According to HISS, VNi2Zn3 (space group P4/mmm) (on the lattice of NbNi2Zn3) has a calculated band gap of 0.00 eV.

At the GFN1-xTB (tight binding) level, Pt3PdSe8 (space group No. 12) (remark: doubtful: it includes the strain energy of another functional's geometry) shows an energy relative to the R-3m order of 0.970 meV/atom.

According to DFT (r2SCAN), Hf2V3Fe (space group R-3m) (remark: doubtful: two programs disagree under PBEsol) has a refractive index at 589 nm of 3.181, an extinction coefficient at 589 nm of 4.483 and an extinction coefficient at 193 nm of 2.277.

According to rVV10, C4Cl6Ge2O4Ru (space group No. 14) (under an applied pressure of 3 GPa) has a volume of 18.6 Å³/atom. In the lab, C4Cl6Ge2O4Ru (P21/c) at ambient pressure shows a volume of 22.58 Å³/atom (diffraction).